Simulation summary

In3Ga2As2Bi3 in R3m, #160 by PET-MAD-S 1.6+D3(BJ) (machine-learned potential) => E_form -0.1 eV atom⁻¹
Mn2Bi in P4/nmm, #129 by GGA-PBEsol (remark: not the ground state) => E_form 0.4 eV atom⁻¹
CuAlSe2 in P6_3/mmc, #194 by r2SCAN+D3(BJ)-ATM (remark: without LO-TO splitting) => highest optical phonon frequency at Γ 398 cm^-1
NaSnIrH6 in P3m1, #156 by GGA-PBEsol => static k value 44
CaAt2 in P-3m1, #164 by HSE06+D3 => V/N 45 A^3/atom
Ba2SrNa in F-43m by WC => theoretical energy gap 0.0 eV
orthorhombic CuGeO3, under uniaxial strain of -1.5% in the [010] direction by HSE06+D3(BJ) (remark: not the ground state) => theoretical energy gap 3.4 eV; vs lab value: unstrained CuGeO3 (orthorhombic chain germanate, Pmma): band gap = 3.5 eV (optical absorption)
Pb4Cd2Se5Te in P-3m1, #164, (0001) plane strained biaxially by -0.75% by HSE06 (remark: without LO-TO splitting) => highest optical phonon frequency at Γ 158 cm^-1
Y2Fe4Si3Ge in Amm2, -2.4% biaxial strain in the (001) plane by PET-OMat-S (machine-learned potential) => minimum optical phonon frequency ω_min at the Γ point (imaginary modes negative) 96.29 cm^-1
AgGaTe2O8 in C2/m, #12 by r2SCAN50 => theoretical energy gap 5.9 eV
Ga7AlAs7P in R3m, #160 by PET-MAD-S 1.6+D3(BJ) (machine-learned potential) => isotropic shear modulus μ (Hill approximation) 41.89 GPa, modulus of elasticity (Hill average) 104.3 GPa, c11 131.5 GPa, c12 40.30 GPa, c13 31.89 GPa, c33 141.0 GPa
L12 Pd3Sn in Pm-3m, +2% biaxial strain in the (110) plane by vdW-DF3-opt1 => theoretical energy gap 0.0 eV
Ga4TeS3 in P3m1, #156 by HSE06+D3(BJ) => theoretical energy gap 0.9 eV
RbAgH3 in I4/mmm, #139 by HSE06 => theoretical energy gap 2.3 eV
SrTeF6 in C2/m, #12 by HSE06 => minimum optical phonon frequency ω_min at the Γ point (imaginary modes negative) 24.05 cm^-1
CsGeSbBr6 in P312, #149 by r²SCAN (remark: without LO-TO splitting) => highest optical phonon frequency at Γ 189 cm^-1
ilmenite-type CaPbO3 in R-3, #148 by MACE-MPA-0+D3(BJ) (machine-learned potential) => V/N 14 A^3/atom
HfTiSe2Te2 in P3m1, #156 by r2SCAN+rVV10 => near-Fermi-level density of states (DOS, window half-width ≈ 0.2 eV) 0.271 states/eV per atom
rock-salt CaO in Fm-3m, +3% uniaxial strain along [110], other dimensions held by DD-RSH-CAM => theoretical E_g^dir 7.196 eV; vs lab value: unstrained CaO (NaCl type, Fm-3m): smallest direct gap = 6.88 eV (single crystal, 2 K, direct gap at X point)
TiO2(B) in C2/m by r²SCAN => minimum optical phonon frequency ω_min at the Γ point (imaginary modes negative) 126.3 cm^-1, mean high-frequency relative permittivity 5.532, n_avg (long-wavelength limit, mean over directions) 2.352; vs lab value: TiO2 (phase not stated): refractive index = 2.71 (polymorph); TiO2 (rutile, P42/mnm): electronic permittivity = 7.3 (square of refractive index)
RbHgInBr6 in P312, #149 by r²SCAN (remark: without LO-TO splitting) => highest optical phonon frequency at Γ 180 cm^-1
MoZn6 in Fm-3m, #225 by HISS => theoretical energy gap 0.0 eV
Mg3Y3AgSi2 in P-62m, #189 by r²SCAN (remark: doubtful) => phonon-limited in-plane resistivity ρ_ab at 300 K 144.5 micro-ohm cm, phonon contribution to the c-axis resistivity at 300 K 26.73 micro-ohm cm, dimensionless electron–phonon coupling λ_el-ph 0.180, electron mean free path at 300 K 10.59 nm
LiHfNO in P-6m2, #187 by LDA => V/N 12 A^3/atom
MgGa2Te4 in P-42m, #111 by DD-r2SCANH => theoretical energy gap 1.7 eV
NaHS in I4/m, #87, (001) plane strained biaxially by -2.4% by r²SCAN => V/N 17 A^3/atom
LaAuPd2 in R3m, #160 by SevenNet-0 (machine-learned potential) => bulk modulus B 81 GPa
LaLuSbTe in R3m, #160 by HSE06 => near-Fermi-level density of states (DOS, window half-width ≈ 0.2 eV) 0.351 states/eV per atom, average Fermi velocity 7.281 10⁵ m/s
Ag3TiF7 in Cm, #8 by r2SCAN+D3(BJ)+SOC (remark: doubtful) => reciprocal of the direction-averaged inverse hole effective mass 6.475 mₑ
WSSe in P-3m1, #164, (0001) plane strained biaxially by -1.6% by GFN1-xTB (tight binding) => V/N 17 A^3/atom
D019 Ti3Sn in P63/mmc by HSE06 (remark: without LO-TO splitting) => highest optical phonon frequency at Γ 283 cm^-1
Ga3AlN4 in R3m, +0.8% uniaxial strain along [11-20] by GGA-PBEsol => V/N 11 A^3/atom